First-principles data

formula & space group & system & theory & volume per atom [Å3/atom] & measured \\
\hline
Sb$_{2}$SiS$_{5}$ & P2$_{1}$/c & - & r2SCAN+rVV10 & 25.5 & - \\
NbSn2Bi & Pbcm & - & r2SCAN+rVV10 & 24.7 & - \\
troilite (FeS) & P$\bar{6}$2c & - & r2SCAN & 15.1 & volume 15.10 Å³/atom (diffraction) \\
Zn$_{7}$Be$_{7}$Se$_{10}$S$_{4}$ & P3 & - & r2SCAN & 18.9 & - \\
GeAs$_{2}$Se$_{5}$ & P2$_{1}$ & - & r2SCAN+rVV10 & 26.3 & - \\
Na2Mg3Pb2 & P21/m & - & r2SCAN & 25.9 & - \\
BiSnGeO$_{5}$ & Pnn2 & - & r2SCAN+rVV10 & 12.8 & - \\
Lu2AlWN5 & P4/nmm & no spin & r2SCAN & 13.0 & - \\
Fe$_{3}$Zn & P6$_{3}$/mmc & - & PBEsol & 11.2 & - \\
Nb$_{3}$N$_{4}$ & C2/m & nonmagnetic calculation & r2SCAN & 11.6 & - \\
HfTiSe$_{3}$ & P$\bar{3}$1m & - & r2SCAN+rVV10 & 21.8 & - \\
TiWS4 & P21/m & - & r2SCAN+rVV10 & 18.8 & - \\
Cu$_{3}$RuO$_{5}$ & P2/m & - & r2SCAN & 10.9 & - \\
Zn$_{11}$Cr$_{4}$TiN$_{16}$ & P$\bar{4}$ & - & PBEsol & 11.2 & - \\
Ba$_{2}$Mn$_{2}$Fe$_{7}$GaO$_{16}$ & Pc & - & r2SCAN+U & 13.0 & - \\
Cu3V2O6 & C2/m & - & r2SCAN+U & 10.6 & - \\